Simulation summary

With an optimally tuned hybrid (PBE-based, with a spin-orbit correction), we obtain for tetragonal MgCd<sub>2</sub>ZnTe<sub>4</sub> (I-4, #82) a computed excess of the least direct gap over the band gap, by the optimally tuned hybrid of 0.00 eV.

With DFT (r2SCAN), we obtain for HfGe2 (Cmcm) a formation energy of -0.48 eV/atom.

With r2SCAN+rVV10, we obtain for tetragonal ZnCN<sub>2</sub> (I-4m2, #119) a computed band gap of 3.17 eV. In experiments on ZnCN2 (I-42d), the band gap is 4.32 eV (indirect gap).

Calculations on tetragonal Cu<sub>6</sub>TaNbSe<sub>8</sub> (P-4m2, #115) (temperature: 300) with DFT (r2SCAN) yield a lattice thermal conductivity along c at 300 K by the Boltzmann equation in r2SCAN of 4.99 W/(m K).

Calculations on monoclinic BiSbTe<sub>3</sub> (P2/m, #10) with HSE06+D3 yield a magnetic moment of 0.00 μB/atom.

Calculations on tetragonal Sc<sub>2</sub>MoO<sub>6</sub> (P4<sub>2</sub>/mnm, #136) with r2SCANh yield a volume of 11.6 Å³/atom.

With hybrid DFT (HSE06), we obtain for rhombohedral PbGeS<sub>2</sub> (R3m, #160) a computed band gap of 0.66 eV.

With DFT (r2SCAN), we obtain for the (001) orthorhombic Ta<sub>4</sub>CoC<sub>2</sub> surface (Cmcm, #63) a surface energy of 3.01 J/m2.